- Ca₃H₂Pb in Cmcm: r2SCAN meta-GGA volume 22 Å³ per atom [experiment: volume = 22.45 Å³/atom (296 K, diffraction)]
- Ru7Co3 in P-6m2: HSE06 hybrid DFT density of states within about 0.4 eV of the Fermi level 0.636 states/eV per atom, spin polarisation near the Fermi level -1.20 %, largest spin moment on one atom 2.275 μB
- ordered Ge₀.₁₂₅Si₀.₈₇₅ in R-3m, As_Si (next to 6 Si), on 1 of 28 sublattice sites: DFT (PBEsol) density of states within about 0.4 eV of the Fermi level 0.450 states/eV per atom
- Ba3V2O8 in R-3m: DFT (PBEsol) lattice constant a 5.736 Å, lattice constant c 21.16 Å [experiment: a = 5.773, c = 21.339 Å (diffraction)]
- Al₃C₃Er in P6₃/mmc, neutral Vac_Al (3-fold site), vs. pure elements, 42 atoms/cell: SevenNet-l3i5 (machine-learned potential) defect formation energy 5.0 eV
- Al₄CuRh₅(110) slab in P4/mmm, 4.2 Å thick: r2SCAN meta-GGA surface energy 2.2 J/m²
- N₂Sc₄Te₃ in Pnma: HLE16 computed widest gap near the Fermi level 1.218 eV, computed gap between filled and empty levels 1.218 eV
- ScRh2Si in I4/mmm, (100) surface, 6.2 Å film: PBEsol+DMFT computed band gap 0.0 eV